First-principles data

At the r2SCAN meta-GGA level, Al2SiO5 in Cmcm shows a directional harmonic mean hole mass ⟨1/m$_{h}$*⟩⁻¹ of 2.047 mₑ.
According to r2SCAN meta-GGA, a neutral Se vacancy (V$_\text{Se}$) (site 1 of 2) in a sheet of NbSe$_{2}$I$_{2}$ (supercell of 30 atoms) has a thickness between the outermost atoms of 4.563 Å and a displacement d$_{max}$ of the most displaced host atom of 1.273 Å.
At the PET-OMAD-S (machine-learned potential) level, a rhombohedral GaZnAu$_{4}$Sc$_{2}$(10$\bar{1}$0) slab in R$\bar{3}$m (6.6 Å thick film) shows a surface energy γ of 1.19 J m⁻².
At the r2SCAN+D3(BJ) level, a neutral Ta-on-Pt antisite (Ta$_\text{Pt}$) in trigonal Pt$_{2}$Sn$_{2}$TaSe$_{10}$ in P$\bar{3}$m1 (supercell of 45 atoms) shows an average outward displacement of the defect's nearest neighbors of 0.074 Å and a displacement d$_{max}$ of the most displaced host atom of 0.360 Å.
Experimentally, YAu2 (I4/mmm) has a formation enthalpy of -253.8 kJ/mol, or -0.8768 eV/atom (high-temperature direct synthesis calorimetry). At the DFT-LDA level, YAu2 in I4/mmm (remark: doubtful: it includes the strain energy of another functional's geometry) shows a formation energy of -0.87 eV atom⁻¹.
At the HISS level, a Fe substitutional on Ni (Fe$_\text{Ni}$) in tetragonal NiHfSi$_{2}$ in P4/nmm (substitution level 1/8) shows a DOS within ~0.4 eV of E$_{F}$ of 0.361 states/eV per atom.
According to rVV10, a Fe substitutional on Sb (Fe$_\text{Sb}$) (next to 3 Se and 3 Te) in rhombohedral Sb$_{2}$Se$_{2}$Te in R3m (substitution level 1/14) has a total spin magnetic moment of the cell of 5 μ_B and a maximum local spin moment of 3.463 μ_B.
According to GGA-PBEsol, a tetragonal NiV(110) slab in P4/mmm (7.0 Å thick film) has a DOS within ~0.2 eV of E$_{F}$ of 1.530 states/eV per atom.
According to HSE06 hybrid DFT, a Cl substitutional on Se (Cl$_\text{Se}$) in hexagonal CoTi$_{3}$Zr$_{3}$Se$_{2}$ in P$\bar{6}$2m (8.33% Cl substitution) has a DOS within ~0.4 eV of E$_{F}$ of 0.485 states/eV per atom.
According to rev-vdW-DF2, cubic BiPtHf$_{6}$ in Pm$\bar{3}$ has a DOS within ~0.4 eV of E$_{F}$ of 0.897 states/eV per atom.
At the HSE06 hybrid DFT level, the (001) surface of Pb5Se4Te in Immm (10.9 Å film) shows a calculated lowest direct bandgap of 0.476 eV.
At the r2SCAN meta-GGA level, a hexagonal Co$_{3}$Nb$_{2}$Ge(10$\bar{1}$0) slab in P6$_{3}$/mmc (4.2 Å thick film) shows a DOS within ~0.2 eV of E$_{F}$ of 1.095 states/eV per atom.